Calculated properties

With PET-OMat-S (machine-learned potential), we obtain for lithium niobate-type MgTiO<sub>3</sub> (+2% [11-20] uniaxial strain) an energy difference ΔE with respect to the unstrained lattice of 2.898 meV/atom and a tension-positive uniaxial stress of 4.373 GPa.
Calculations on CuInI<sub>4</sub> in No. 82 with PET-OMat-S+D3(BJ) (machine-learned potential) yield a lowest optical phonon frequency at Γ (imaginary shown as negative) of 40.91 cm-1.
With r²SCAN, we obtain for ferroelectric LiTaO3 in R3c (-1.5% uniaxial strain along [0001]) a V/N of 10.4 Å^3/atom. Measurements on unstrained LiTaO3 (R3c) find a volume of 10.57 Å³/atom (293 K, diffraction).
Calculations on Ti2Al in P63/mmc with LDA yield a V/N of 15.6 Å^3/atom.